First-principles data

According to PET-OMat-S (machine-learned potential), InAl7As7Bi (space group Cm) has a bulk modulus of 60 GPa.
According to SevenNet-0 (machine-learned potential), ZrFeRu4 (space group F-43m) has a bulk modulus of 223 GPa.
According to r2SCAN meta-GGA, intermetallic PdPtAgZn (space group I4/mmm) has a bulk modulus of 160 GPa.
According to PET-OMat-S (machine-learned potential), Sc2In2GaN5 (space group R-3m) has a bulk modulus of 179 GPa.
According to r2SCAN meta-GGA, K2HgSnSe4 (space group I-42m) has a bulk modulus of 23 GPa.
According to PET-OMat-S (machine-learned potential), Fe5Pb (space group P4/mmm) has a bulk modulus of 102 GPa.
At the SevenNet-l3i5 (machine-learned potential) level, strontium zinc oxide (Sr2ZnO3) (space group P-3m1) (on the lattice of Ca2ZnO3) shows a bulk modulus of 165 GPa.
According to HISS+SOC, cesium rubidium palladium carbide (CsRbPdC2) (space group P3m1) has a bulk modulus of 32 GPa.
At the EAM (force field) level, intermetallic TaFe4Au (space group F-43m) shows a bulk modulus of 203 GPa.
At the DFT (PBEsol) level, rubidium yttrium bismuth sulfide (Rb2YBiS4) (space group P2/m) shows a bulk modulus of 44 GPa.
According to rVV10, MnZnO2F2 (space group Cmmm) has a bulk modulus of 106 GPa.
In the lab, GaP (cubic, F-43m) shows a bulk modulus of 89 GPa. According to GFN1-xTB (tight binding), gallium(III) phosphide (space group Pa-3) has a bulk modulus of 64 GPa.
At the PET-MAD-S 1.6 (machine-learned potential) level, WV4C4N (space group R-3m) shows a bulk modulus of 275 GPa.
According to r2SCAN meta-GGA, intermetallic HfPdCuIn (space group F-43m) has a bulk modulus of 152 GPa.
According to SevenNet-0 (machine-learned potential), Y5Si2O12 (space group C2/m) has a bulk modulus of 159 GPa.
According to PET-OMat-S (machine-learned potential), lead molybdenum selenide (PbMoSe4) (space group P-1) (remark: doubtful: it relaxed to a cell whose proportions differ from the given one's by over 8%) has a bulk modulus of 21 GPa.
At the DFT (PBEsol) level, intermetallic PtCu2Al3 (space group P-3m1) shows a bulk modulus of 156 GPa.
According to PET-MAD-S 1.6+D3(BJ) (machine-learned potential), potassium barium arsenide (KBaAs) (space group F-43m) has a bulk modulus of 24 GPa.
According to MACE-MPA-0 (machine-learned potential), Y5OSe4 (space group I4/m) has a bulk modulus of 71 GPa.
At the PET-OMat-S (machine-learned potential) level, intermetallic Ta2Mn3Al (space group P4/mmm) shows a bulk modulus of 184 GPa.
According to PET-OMAD-S (machine-learned potential), potassium indium scandium iodide (K2InScI6) (space group R3) has a bulk modulus of 13 GPa.
At the SevenNet-l3i5 (machine-learned potential) level, intermetallic Ag4IrNiAl6 (space group P4mm) shows a bulk modulus of 109 GPa.
According to SevenNet-l3i5 (machine-learned potential), intermetallic PtCu5Al4 (space group P3m1) has a bulk modulus of 126 GPa.
According to rVV10, Co2Ga2Se5 (space group P-3m1) has a bulk modulus of 46 GPa.
According to PET-OMat-S (machine-learned potential), titanium cobalt tin antimonide (Ti8Co4SnSb3) (space group Cm) has a bulk modulus of 114 GPa.
At the MACE-MPA-0 (machine-learned potential) level, intermetallic Ca2PdAu3In2 (space group P3m1) shows a bulk modulus of 60 GPa.
According to PET-OMat-S (machine-learned potential), intermetallic WRu (space group Pmma) has a bulk modulus of 282 GPa.
At the r2SCAN meta-GGA level, WV4C4O (space group R-3m) shows a bulk modulus of 302 GPa.
According to PET-MAD-S 1.6 (machine-learned potential), La4PTe3 (space group Cmmm) has a bulk modulus of 57 GPa.
At the r2SCAN meta-GGA level, La2S2HF (space group P-6m2) (on the lattice of La2Se2HF) shows a bulk modulus of 63 GPa.
Measurements on YAsO4 (zircon, I41/amd) find a bulk modulus of 142 GPa (powder, 300 K, high-pressure XRD). At the DFT (PBEsol) level, YAsO4 (space group P21/c) shows a bulk modulus of 172 GPa.
According to SevenNet-0 (machine-learned potential), intermetallic Sc2V3Rh (space group R-3m) has a bulk modulus of 130 GPa.